Simulation summary

Calculations on MoSi2-type AlAu2 (under uniaxial strain of -0.8% in the [110] direction) with HSE06 (remark: without LO-TO splitting) yield a highest Γ-point phonon frequency of 205 1/cm. Calculations on orthorhombic Zr3MgN in Pmmm (-2.4% equibiaxial strain in (100)) with HSE06 (remark: without LO-TO splitting) yield a highest Γ-point phonon frequency of 646 1/cm. With GGA-PBEsol, we obtain for tetragonal ordered AlP0.75As0.25 in P-4m2 (under uniaxial strain of -1.6% in the [100] direction) (remark: without LO-TO splitting) a highest Γ-point phonon frequency of 464 1/cm. Calculations on L12 Pt3Co with MEAM (force field) (remark: without LO-TO splitting) yield a highest Γ-point phonon frequency of 208 1/cm. With BEEF-vdW, we obtain for PbCdSn2Se4 in P2/m (+1.6% biaxial strain in the (001) plane, other dimensions held) (remark: without LO-TO splitting) a highest Γ-point phonon frequency of 140 1/cm. Calculations on trigonal ordered Mg0.5Cd0.25Hg0.25Te in P3m1 (+1% equibiaxial strain in (0001)) with GGA-PBEsol (remark: without LO-TO splitting) yield a highest Γ-point phonon frequency of 258 1/cm. With PET-OMat-S (machine-learned potential), we obtain for tetragonal SnCaBa in P4/nmm (remark: without LO-TO splitting) a highest Γ-point phonon frequency of 183 1/cm. Calculations on monoclinic Al2CuSe3I in Cm (P = 4 GPa) with GGA-PBEsol (remark: without LO-TO splitting) yield a highest Γ-point phonon frequency of 404 1/cm. With HSE06, we obtain for tetragonal MoCs2OF5 in I4mm (-3.6% equibiaxial strain in (001)) (remark: without LO-TO splitting) a highest Γ-point phonon frequency of 985 1/cm. With GGA-PBEsol, we obtain for A15 AuNb3 ((111) biaxial strain, ε_∥ = +3%, ε_⊥ = 0) (remark: without LO-TO splitting) a highest Γ-point phonon frequency of 203 1/cm. With r²SCAN, we obtain for tetragonal Ni2VSi2 in I4/mmm (remark: without LO-TO splitting) a highest Γ-point phonon frequency of 589 1/cm. Calculations on BaSrCa2O2Te2 in P3m1 (+3.6% biaxial strain in the (0001) plane, other dimensions held) with GGA-PBEsol (remark: without LO-TO splitting) yield a highest Γ-point phonon frequency of 530 1/cm. Calculations on tetragonal Cs2PoBrCl5 in I4mm (+1% equibiaxial strain in (100)) with r²SCAN (remark: without LO-TO splitting) yield a highest Γ-point phonon frequency of 275 1/cm. With r²SCAN, we obtain for tetragonal HgAu2SiS4 in I-42m (remark: without LO-TO splitting) a highest Γ-point phonon frequency of 476 1/cm. Calculations on tetragonal Ag4Ti3Sc in I4mm with r²SCAN (remark: without LO-TO splitting) yield a highest Γ-point phonon frequency of 278 1/cm. Calculations on hexagonal ZnRhSr in P-6m2 with GGA-PBEsol (remark: without LO-TO splitting) yield a highest Γ-point phonon frequency of 231 1/cm. Calculations on TaO2At in Cmcm with rVV10 (remark: without LO-TO splitting) yield a highest Γ-point phonon frequency of 729 1/cm. Calculations on LaPd2Ga in R-3m with PET-OMat-S (machine-learned potential) (remark: without LO-TO splitting) yield a highest Γ-point phonon frequency of 179 1/cm. With GGA-PBEsol, we obtain for tetragonal BeTe in P4_2/mnm (remark: without LO-TO splitting) a highest Γ-point phonon frequency of 512 1/cm. Measurements on BeTe (F-43m) find a highest zone-centre phonon of 461 cm⁻¹ (film, Raman scattering). With GGA-PBEsol, we obtain for monoclinic V2CaO6 in C2/m (under uniaxial strain of +1% in the [001] direction) (remark: without LO-TO splitting) a highest Γ-point phonon frequency of 995 1/cm. When unstrained V2CaO6 (C2/m) is measured, the highest zone-centre phonon is 958 cm⁻¹ (powder, Raman spectroscopy). Calculations on TiZrSnS6 in Cm (+1.6% biaxial strain in the (001) plane, other dimensions held) with r²SCAN+D3(BJ) (remark: without LO-TO splitting) yield a highest Γ-point phonon frequency of 359 1/cm. Calculations on orthorhombic ordered Mg0.25Zn0.75S0.75Se0.25 in Amm2 (-1% equibiaxial strain in (001)) with r²SCAN (remark: without LO-TO splitting) yield a highest Γ-point phonon frequency of 358 1/cm. Calculations on trigonal Mn2CaP2 in P-3m1 (under uniaxial strain of -0.75% in the [0001] direction) with HSE06 (remark: doubtful; without LO-TO splitting) yield a highest Γ-point phonon frequency of 277 1/cm. Calculations on BaNi3Cu2 in P6/mmm with GGA-PBEsol (remark: without LO-TO splitting) yield a highest Γ-point phonon frequency of 277 1/cm. With PET-MAD-S 1.6 (machine-learned potential), we obtain for BaPtInSn2 in Imm2 (remark: without LO-TO splitting) a highest Γ-point phonon frequency of 169 1/cm. With r²SCAN, we obtain for monoclinic ordered Cd0.5Zn0.5Sn0.5Ge0.5O2 in Pm ([010]–[001] shear strain: +4.5%) (remark: without LO-TO splitting) a highest Γ-point phonon frequency of 618 1/cm. With HSE06, we obtain for orthorhombic AgIrCaBaN in Imma (-1% equibiaxial strain in (001)) (remark: without LO-TO splitting) a highest Γ-point phonon frequency of 883 1/cm. With MACE-MPA-0 (machine-learned potential), we obtain for tetragonal PdTa2 in P4/nmm (remark: without LO-TO splitting) a highest Γ-point phonon frequency of 165 1/cm. With GGA-PBEsol, we obtain for tetragonal PtAl2BaSi in I4mm (remark: without LO-TO splitting) a highest Γ-point phonon frequency of 317 1/cm. With PET-OMat-S (machine-learned potential), we obtain for rhombohedral ordered SnSe0.75Te0.25 in R-3m (+0.75% equibiaxial strain in (0001)) (remark: without LO-TO splitting) a highest Γ-point phonon frequency of 153 1/cm. Calculations on monoclinic Ag2CO3 (P = 7.5 GPa) with r²SCAN (remark: without LO-TO splitting) yield a highest Γ-point phonon frequency of 1561 1/cm. With GGA-PBEsol, we obtain for GaAl3P2Sb2 in R3m (remark: without LO-TO splitting) a highest Γ-point phonon frequency of 425 1/cm.